First-principles data

According to r2SCAN, AgBBe$_2$Te$_4$ (I$\bar{4}$2m, tetragonal) has a calculated density of 5.73 g/cm^3, an energy above the lowest-energy combination of other phases of 109 meV/atom and a crystal binding energy relative to isolated atoms of 3.36 eV/atom. At the Meep, on PBEsol level, CoNi$_4$Ta$_2$ (C2/m, monoclinic) (gap: HSE06, wavelength: 365, period: 100, width: 30, height: 150) shows a WGP extinction ratio at 365 nm of 40.0 dB and a wire-grid polarizer transmittance at 365 nm of 66 %. According to r2SCAN0, Hf$_2$O$_6$Zr (C2/m, monoclinic) has a static dielectric constant of 12. According to r2SCAN, GdN$_2$OTa (Pna2$_1$, orthorhombic) has a calculated density of 10.11 g/cm^3, an energy above the lowest-energy combination of other phases of 15 meV/atom and a crystal binding energy relative to isolated atoms of 7.07 eV/atom. At the r2SCAN+D4 level, 2H-S$_2$W shows a theoretical energy gap of 1.2 eV. In experiments on S2W (P63/mmc), the band gap is 1.4 eV (layered van der Waals crystal, 300 K, ionic liquid-gated ambipolar transistor transfer curves). According to r2SCAN with the coupling to phonons, Ho$_3$S$_6$Tm$_2$ (C2/m, monoclinic) has a γ (r2SCAN) of 12.31 mJ/(mol K²). At the HSE06 level, Bi$_2$CaH$_2$Mn$_2$Sr (P4mm, tetragonal) shows an E$_{form}$ of -0.6 eV/atom. According to r2SCAN, AuCu3-type YIn3 (Pm-3m) has an E$_{form}$ of -0.5 eV/atom. According to r2SCAN, a (100)-oriented surface of Fe$_8$NiPd$_3$ (P4/mmm, tetragonal) has a specific surface energy of 2.1 J m-2. According to r2SCAN+rVV10, a (110)-oriented surface of BaF$_6$O$_2$Y$_2$ (C2/m, monoclinic) has an ionization potential (IP) of 5.5 eV. According to Boltzmann equation in r2SCAN+rVV10, CaHgSi (F$\bar{4}$3m, cubic) (temperature: 300) (remark: without scattering by electrons) has an average κ$_L$ at 300 K (BTE, r2SCAN) of 2.10 W/m-K, a lowest principal lattice thermal conductivity at 300 K from the phonon Boltzmann equation with r2SCAN force constants of 2.10 W/m-K and a κ$_L$ anisotropy (max/min) at 300 K from the r²SCAN phonon BTE of 1.00. According to r2SCAN+D4, a (0001)-oriented surface of CdS$_2$ (P6$_3$/mmc, hexagonal) has a specific surface energy of 0.1 J m-2. At the Boltzmann equation in the hybrid HSE06 level, CaCo$_4$Hf$_4$PtSb$_6$Ti (P3m1, trigonal) (temperature: 300) (remark: k-mesh untested) shows an average lattice thermal conductivity at 300 K from the Boltzmann transport equation (HSE06) of 6.31 W/m-K, a lowest principal lattice thermal conductivity κ$_{lat}$ at T = 300 K with the HSE06 hybrid functional of 2.42 W/m-K and a maximum-to-minimum directional phonon thermal conductivity ratio at 300 K from HSE06 of 3.4. At the r2SCAN level, tetragonal NiZn shows a shear modulus of elasticity of 71 GPa and a Young's modulus of elasticity of 186 GPa. At the r2SCAN level, CoGe$_2$LaO$_{36}$Sr$_{17}$Ti$_6$ (I4mm, tetragonal) shows a calculated density of 5.32 g/cm^3, an energy above the lowest-energy combination of other phases of 22 meV/atom and a crystal binding energy relative to isolated atoms of 5.93 eV/atom. According to AMSET (on r2SCAN's bands), Ca$_2$Ga$_2$O$_5$ (Ima2, orthorhombic) (wavelength: 248, thickness: 2000, diameter: 80, bias: 5, gap: HSE06, bands: semilocal) has an electron mobility (μ$_e$) in the PD of 112.6 cm² V⁻¹ s⁻¹ and a μ$_h$ (photodiode) of 17.6 cm² V⁻¹ s⁻¹. At the r2SCAN level, Mg$_2$N$_6$Ti$_3$W (R3m, rhombohedral) shows a K$_0$ of 259 GPa. At the r2SCAN+rVV10 level, a (011)-oriented surface of BaCu$_2$O$_4$ (Fmmm, orthorhombic) shows a specific surface energy of 0.7 J m-2. At the r2SCAN level, O$_5$P$_2$ (C2/c, monoclinic) shows a calculated density of 3.25 g/cm^3, an energy above the lowest-energy combination of other phases of 154 meV/atom and a crystal binding energy relative to isolated atoms of 4.96 eV/atom. Measurements on O5P2 (amorphous) find a density of 2.387 g/cm³. Measurements on P4O10 (phase not stated) find a cohesive energy of 6734.3 kJ/mol, or 4.9855 eV per atom (298 K). According to r2SCAN+rVV10, GaSb (Pbcm, orthorhombic) has an average volume per atom of 25 A^3/atom. According to HSE06, GeO$_6$Zn$_4$ (I$\bar{4}$2d, tetragonal) has an E$_{form}$ of -1.6 eV/atom. According to a learned potential, quasi-harmonic to first order, on a structure that the potential relaxed and DFT didn't, Be2SiO4 (R-3) has a MLIP-predicted c-axis CTE at 300 K of 3.4 10⁻⁶/K. Measurements on it find a linear thermal expansion coefficient of 6.4 10⁻⁶/K (along c, 298 to 963 K, high-temperature X-ray diffraction). According to r2SCAN with the coupling to phonons, Cu$_2$Nb$_3$Ti$_2$ (I4/mmm, tetragonal) (spin-orbit: if heavy) has a Sommerfeld constant from r2SCAN with any spin-orbit coupling correction included of 31.88 mJ/(mol K²). According to the bands' velocities (r2SCAN, with PBEsol's spin-orbit correction), H$_4$HfMg (P6$_3$mc, hexagonal) has a plasma frequency (r2SCAN, with any SOC correction) of 4.44 eV. According to HSEsol, AsBeGaTe (P3m1, trigonal) has a net magnetic moment μ of 0.0 μB/atom. According to r2SCAN+rVV10, Cs3TlSiTe4 (P-43n) has a net magnetic moment μ of 0.0 μB/atom. At the r2SCAN level, a (110)-oriented surface of Li$_2$O (P4$_2$/mnm, tetragonal) shows an ionization potential (IP) of 3.3 eV. According to r2SCAN, Al$_6$Ba$_7$O$_{18}$Sr$_2$ (Pnnm, orthorhombic) has a calculated density of 4.80 g/cm^3, an energy above the lowest-energy combination of other phases of -10 meV/atom and a crystal binding energy relative to isolated atoms of 5.92 eV/atom. According to PBEsol, Ag$_2$GeLi (Fm$\bar{3}$m, cubic) has an E$_{form}$ of -0.2 eV/atom. According to r2SCAN, GaGeLiO$_4$ (P4$_1$22, tetragonal) has an E$_{form}$ of -2.1 eV/atom. According to Boltzmann equation in PET-OMat, on a structure that the potential relaxed and DFT didn't, Mg$_5$Ni$_8$O$_{13}$ (P3, trigonal) (temperature: 300) (remark: without scattering by spins) has a lattice thermal conductivity along the b axis at 300 K from the Boltzmann transport equation with a machine-learning potential of 8.89 W/m-K and a c-axis κ$_{lat}$ at 300 K from Boltzmann transport with a machine-learned force field of 12.88 W/m-K. At the HSE06 level, ScTi(BO3)2 (P2/c) shows a theoretical minimum direct energy gap of 2.88 eV, a calculated density of 3.60 g/cm^3 and an energy above the lowest-energy combination of other phases of -7 meV/atom.